Computed values

monoclinic Cd4Cu2OS5 in C2/m (at 10 GPa) was studied in DFT (PBEsol), where its unit-cell parameter a equals 5.341 angstrom, its b equals 13.67 angstrom, its lattice constant c equals 5.350 angstrom, its volumetric mass density equals 6.515 g/cm^3, its avg. NN distance r_NN equals 2.256 angstrom and its minimum distance from S to its nearest neighbors equals 2.224 angstrom.
NpNi2Si2 in I4/mmm was studied in DFT (PBEsol), where its unit-cell parameter a equals 3.865 angstrom, its lattice constant c equals 9.605 angstrom, its volumetric mass density equals 9.503 g/cm^3 and its avg. NN distance r_NN equals 2.423 angstrom. Measurements on NpNi2Si2 (I4/mmm) find a = 3.935, c = 9.466 Å (ThCr2Si2 type).
triclinic C18H22Al2O4Se2 in P-1 (at 3 GPa) was studied in HSE06+D3, where its unit-cell parameter a equals 6.922 angstrom, its b equals 7.628 angstrom, its lattice constant c equals 9.177 angstrom, its volumetric mass density equals 1.914 g/cm^3, its avg. NN distance r_NN equals 1.182 angstrom and its minimum distance from Se to its nearest neighbors equals 1.880 angstrom. Measurements on C18H22Al2O4Se2 (P-1) find a = 7.582, b = 7.859, c = 9.786 Å (single crystal, 163 K, single-crystal X-ray diffraction, on the paper's own axes).
LaCe2In2 in Imm2 (-1.6% uniaxial strain along [100]) was studied in DFT (PBEsol), where its unit-cell parameter a equals 4.594 angstrom, its b equals 7.372 angstrom, its lattice constant c equals 8.423 angstrom, its volumetric mass density equals 7.554 g/cm^3, its avg. NN distance r_NN equals 2.942 angstrom and its minimum distance from La to its nearest neighbors equals 3.209 angstrom.
Within DFT (r2SCAN), tetragonal AlIr3 in I4/mcm (+1% biaxial strain in the (001) plane) is found to have a unit-cell parameter a of 5.298 angstrom, a lattice constant c of 8.107 angstrom, a volumetric mass density of 17.62 g/cm^3, an avg. NN distance r_NN of 2.539 angstrom, a minimum distance from Ir to its nearest neighbors of 2.502 angstrom and a largest Ir–ligand distance in the first coordination shell of 3.050 angstrom.
Within DFT (PBEsol), monoclinic FePt5 in C2/m (-2% biaxial strain in the (100) plane) is found to have a unit-cell parameter a of 12.26 angstrom, a b of 2.681 angstrom, a lattice constant c of 5.369 angstrom, a volumetric mass density of 19.91 g/cm^3, an avg. NN distance r_NN of 2.662 angstrom and a minimum distance from Fe to its nearest neighbors of 2.681 angstrom.
tetragonal BaCa3Se4 in P4/mmm was studied in hybrid DFT (HSE06), where its unit-cell parameter a equals 4.371 angstrom, its lattice constant c equals 12.23 angstrom, its volumetric mass density equals 4.076 g/cm^3 and its avg. NN distance r_NN equals 2.969 angstrom.
monoclinic BPdPt in P2/m (+0.75% biaxial strain in the (001) plane) was studied in DFT (r2SCAN), where its unit-cell parameter a equals 4.567 angstrom, its b equals 3.225 angstrom, its lattice constant c equals 5.282 angstrom, its volumetric mass density equals 13.34 g/cm^3, its avg. NN distance r_NN equals 2.120 angstrom and its minimum distance from B to its nearest neighbors equals 2.101 angstrom.
tetragonal AgCl4CoTl in I-4 (spins parallel) was studied in DFT (PBEsol), where its unit-cell parameter a equals 7.165 angstrom, its lattice constant c equals 8.042 angstrom, its volumetric mass density equals 4.127 g/cm^3 and its avg. NN distance r_NN equals 2.395 angstrom.
Cr2AlInSe6 in Cm (spins ferromagnetic) was studied in r2SCAN+rVV10, where its unit-cell parameter a equals 19.19 angstrom, its b equals 3.845 angstrom, its lattice constant c equals 6.285 angstrom, its volumetric mass density equals 5.155 g/cm^3, its avg. NN distance r_NN equals 2.481 angstrom and its interaxial angle β in the conventional cell equals 91.34 degrees.
Within DFT (r2SCAN), LiLa2RuO6 in P21/c (+2% uniaxial strain along [100]) is found to have a unit-cell parameter a of 5.656 angstrom, a b of 5.599 angstrom, a lattice constant c of 9.633 angstrom, a volumetric mass density of 6.484 g/cm^3, an avg. NN distance r_NN of 2.058 angstrom and a minimum distance from Ru to its nearest neighbors of 1.952 angstrom. Experimentally, LiLa2RuO6 (P21/c) has a = 5.556, b = 5.598 Å (powder, 300 K, neutron diffraction, on the paper's own axes).
Within DFT (r2SCAN), Ca2Ir3As4 in P4mm (+1.5% uniaxial strain along [001]) is found to have a unit-cell parameter a of 4.138 angstrom, a lattice constant c of 10.10 angstrom, a volumetric mass density of 9.184 g/cm^3, an avg. NN distance r_NN of 2.597 angstrom, a minimum distance from As to its nearest neighbors of 2.391 angstrom and a largest As–ligand distance in the first coordination shell of 2.530 angstrom.
hexagonal AlGaO7Zn4 in P63/mmc was studied in DFT (r2SCAN), where its unit-cell parameter a equals 3.165 angstrom, its lattice constant c equals 33.01 angstrom, its volumetric mass density equals 5.454 g/cm^3 and its avg. NN distance r_NN equals 1.946 angstrom.
Within DFT (r2SCAN), triclinic Cd4Hf3O12Sn in P-1 (+1.5% uniaxial strain along [001]) is found to have a unit-cell parameter a of 5.477 angstrom, a b of 5.627 angstrom, a lattice constant c of 8.068 angstrom, a volumetric mass density of 8.655 g/cm^3, an avg. NN distance r_NN of 2.114 angstrom and a minimum distance from O to its nearest neighbors of 2.058 angstrom.
cubic BiRhSe in P213 (+1% biaxial strain in the (111) plane) was studied in hybrid DFT (HSE06), where its unit-cell parameter a equals 6.318 angstrom, its volumetric mass density equals 10.30 g/cm^3, its avg. NN distance r_NN equals 2.593 angstrom, its minimum distance from Se to its nearest neighbors equals 2.542 angstrom, its largest Se–ligand distance in the first coordination shell equals 2.739 angstrom and its strain perpendicular to the (111) plane equals -0.786 %. Measurements on unstrained BiRhSe (P213) find a = 6.283 Å. Measurements on unstrained BiRhSe (pyrite type, P213) find a density of 10.47 g/cm³ (298 K, ordered, X-ray density).
Within DFT (r2SCAN), hexagonal STi in P-6m2 (at 8 GPa) is found to have a unit-cell parameter a of 3.205 angstrom, a lattice constant c of 3.181 angstrom, a volumetric mass density of 4.689 g/cm^3, an avg. NN distance r_NN of 2.440 angstrom, a minimum distance from S to its nearest neighbors of 2.440 angstrom and a largest S–ligand distance in the first coordination shell of 2.440 angstrom. When STi (P-6m2) at ambient pressure is measured, a = 3.287, c = 3.21 Å (powder). When STi (hexagonal, P63/mmc) at ambient pressure is measured, the density is 4.46 g/cm³ (theoretical density).